r2SCAN+rVV10 gives Zn(0001) on MoN-ended MoN(11−20) (δ-MoN structure) a work of separation of 2.02 J/m², a work of adhesion (capped at twice the metal surface energy) of 1.15 J/m², a wetting angle θ of 0 deg and an equilibrium interfacial distance d<sub>0</sub> of 2.17 Å.
GW (G₀W₀@r2SCAN) gives Mg<sub>2</sub>CaN<sub>2</sub> (P-3m1) a calculated electronic band gap of 3.77 eV. In experiments on Mg2CaN2 (P-3m1), the band gap is 3.2 eV (trigonal P-3m1, powder, 300 K, diffuse reflectance).
r2SCAN+rVV10 with HSE06 band edges predicts that Fm-3m MgO(100) on Pnma BiCuS2(001) has a valence band offset of MgO with respect to BiCuS<sub>2</sub> of -0.407 eV and a conduction band offset of MgO with respect to BiCuS<sub>2</sub> of 5.08 eV.
r2SCAN+rVV10 with HSE06 band edges predicts that cubic AgBr(100) on top of hexagonal CuAlO<sub>2</sub>(10-10) has a valence band offset of AgBr with respect to CuAlO<sub>2</sub> of 0.0895 eV and a conduction band offset of AgBr with respect to CuAlO<sub>2</sub> of -1.47 eV.